Calculated properties

formula & space group & system & functional & remark & result & experiment \\
\hline
bcc Fe & Im-3m & - & PBEsol & - & lattice constant a 2.785 Å; density 8.590 g/cm³; mean distance to the nearest neighbour 2.411 Å; shortest distance between two atoms 2.411 Å & a = 2.932 Å (bcc, high-temperature, above 1394 C), density = 7.8 g/cm³ (bcc) \\
monoclinic YPdGe₂ & P2₁/m, #11 & - & r2SCAN+SOC & - & density of states within about 0.4 eV of the Fermi level 0.321 states/eV per atom & - \\
orthorhombic Sb₂Te₃ (100) & Fdd2, #43 & film thickness 9.9 Å & r²SCAN & - & work function 4.51 eV & Sb2Te3 (R-3m): work function = 4.45 eV \\
Na3GaI4 & I4/mmm & (100) surface, 12.8 Å film & HSE12 & - & calculated band gap 3.49 eV & - \\
tetragonal RuCoNi₂Si₈ & I4/mmm, #139 & V_Si× (site 1 of 2), supercell of 24 atoms & HISS & - & density of states within about 0.4 eV of the Fermi level 0.234 states/eV per atom & - \\
HgTlCl & - & (100) film, about 9 Å thick (on the ordered crystal's own axes), with F for the outermost Cl & SCAN+rVV10 & - & electron affinity 3.54 eV & - \\
trigonal Pt₃CuAl₆ (11-20) & P3m1, #156 & film thickness 6.3 Å & r2SCAN+SOC & doubtful & density of states within about 0.2 eV of the Fermi level 0.365 states/eV per atom & - \\
orthorhombic La₂AlSi (010) & Pmc2₁, #26 & film thickness 18.2 Å & LDA & - & work function 3.41 eV & - \\
Cu2ZnAlSe4 & I-42m & Ga substituting for Al, 1 in 4 & HISS & - & density of states within about 0.4 eV of the Fermi level 0.390 states/eV per atom & - \\
MgIn₈ & - & (001) thin film, roughly 10 Å in thickness, outermost In sites occupied by Al & PBEsol & - & work function 4.11 eV & - \\
hexagonal IrZn₁₅ & P-6m2, #187 & - & r²SCAN & - & lattice constant a 5.468 Å; lattice constant c 8.598 Å & - \\
orthorhombic Mn₂ZrWO₈ (010) & Cmmm, #65 & film thickness 3.5 Å & HSE06 & not the ground state & ionization potential 8.13 eV & - \\
Sc5Al3 & C2/m & Zn substituting for Al (next to 12 Sc), 1 in 12 & r2SCAN+SOC & - & density of states within about 0.4 eV of the Fermi level 0.947 states/eV per atom & - \\
rhombohedral Na₂HfI₆ & R-3, #148 & 2D form, 2 layers thick & mBEEF & - & calculated smallest direct gap 2.874 eV & - \\
Pt5Ni4 & C2/m & (001) surface, 7.6 Å film & HISS & doubtful: it includes the strain energy of another functional's geometry & surface energy 1.91 J/m² & - \\
ordered W₀.₂Mo₀.₈S₀.₈Se₁.₂ & - & Te_Se (site 1 of 6) in a sheet, 1/12 substitution & r²SCAN & doubtful & ionization potential 5.88 eV & - \\
2H-MoS2 & P63/mmc & Cu substituting for Mo, 12.5% Cu & DD-PBE0 & - & calculated widest gap near the Fermi level 0.205 eV; calculated gap between filled and empty levels 0.000 eV; largest spin moment on one atom 0.116 μB & - \\
orthorhombic KAuSe (010) & Cmcm, #63 & film thickness 12.2 Å & optPBE-vdW & - & ionization potential 4.47 eV & - \\
tetragonal Fe₄Pd₅ & I4/mmm, #139 & Mn_Fe, 1/12 substitution & PBEsol & - & density of states within about 0.4 eV of the Fermi level 0.909 states/eV per atom; spin polarisation near the Fermi level -52.12 %; net spin moment of the cell 41.22 μB; largest spin moment on one atom 3.671 μB & - \\
orthorhombic BaMg₅Au₂ (100) & Immm, #71 & film thickness 10.8 Å & PBEsol & - & work function 3.32 eV & - \\
orthorhombic Ni₆Co₅Al & Immm, #71 & - & PBEsol+DMFT & - & largest lasting moment of a d shell in the paramagnet 1.150 μB; largest instantaneous moment of a d shell 1.714 μB; mass enhancement of the quasiparticles 2.405 & - \\
α-OsP4 & P21/c & (010) surface, 4.7 Å film & MVS & - & electron affinity 5.12 eV & - \\
cubic BaSnO3 & Pm-3m & - & MN15-L & - & calculated widest gap near the Fermi level 2.311 eV; calculated gap between filled and empty levels 2.311 eV & band gap = 2.95 eV (cubic perovskite, single crystal, optical transmission) \\
monoclinic Pd₆Ag₅Sn & P2/m, #10 & Pd_Ag× (next to 4 Ag and 8 Pd), supercell of 24 atoms & r²SCAN & - & mean outward shift of the defect site's first shell of neighbours -0.016 Å; largest shift of a host atom 0.027 Å & - \\
monoclinic LaPtGe₃ & P2/m, #10 & - & WC & - & density of states within about 0.4 eV of the Fermi level 0.347 states/eV per atom & - \\
Ca3InN3 & P63/m & (0001) surface, 10.0 Å film & HSE06 & - & calculated smallest direct gap 1.794 eV & - \\
FeSi-type OsSi & P213 & - & HSE06 & - & density 13.56 g/cm³; mean distance to the nearest neighbour 2.365 Å; lattice constant a 4.747 Å; mean distance from Si to its 4 nearest neighbours 2.398 Å & density = 13.71 g/cm³ (FeSi type), a = 4.731 Å (powder diffraction) \\
ScIrGa & P-62m & (10-10) surface, 6.1 Å film & vdW-DF-C09 & doubtful: it includes the strain energy of another functional's geometry & surface energy 2.02 J/m² & - \\
Sc2FeAl4Ge2 & I4/mmm & (100) surface, 6.0 Å film & r²SCAN & - & mean distance to the nearest neighbour 2.529 Å; distance between the film's outermost nuclei 4.201 Å; shortest distance between two atoms 2.389 Å & - \\
hexagonal NbNi₃ & P6₃/mmc, #194 & - & PBEsol & - & volume 11.9 Å³ per atom & NbNi3 (Pmmn): volume = 12.32 Å³/atom (diffraction) \\
orthorhombic Pd₄BiAs₃ (100) & Imm2, #44 & film thickness 9.7 Å & BEEF-vdW & - & density of states within about 0.2 eV of the Fermi level 0.378 states/eV per atom & - \\
cubic Sr₄PoS₃ & Pm-3m, #221 & - & HSE06 & - & longitudinal speed of sound in a polycrystal 4.304 km/s; transverse speed of sound in a polycrystal 2.552 km/s; elastic Debye temperature 268.1 K & - \\